Task: estimate the r2SCAN+U result for AgMnFeO4 (P2/m).
Answer: mean atomic volume 13.1 Å³/atom

Task: estimate the r²SCAN result for CsGeH3 (P21/m).
Answer: mean atomic volume 21.9 Å³/atom

Task: estimate the r²SCAN result for La3MnP3Se (R3m).
Answer: mean atomic volume 27.2 Å³/atom

Q: What does r2SCAN+U give for KV(SO4)2 (R-3)?
A: The mean atomic volume is 13.2 Å³/atom.

Task: estimate the r2SCAN+D4 result for C2H11P2O2N (Cm).
Answer: mean atomic volume 10.4 Å³/atom

In the lab, MgTiO3 (R-3) shows a volume of 10.25 Å³/atom (diffraction).
Q: What does r²SCAN give for LiNbO3-type MgTiO3 (R3c)?
A: The mean atomic volume is 10.2 Å³/atom.

Q: What does PBE give for PuGa2Al2 (I4/mmm)?
A: The mean atomic volume is 19.3 Å³/atom.

Task: estimate the r²SCAN result for Li3SmTl4 (Cmcm).
Answer: mean atomic volume 22.8 Å³/atom